First-principles data

compound, symmetry, expt., functional, V/N [Å³ per atom]
Na2BeSiO4, "Pc, monoclinic", Na2BeSiO4 (Pca21): volume 10.51 Å³/atom (diffraction), PBEsol, 10.8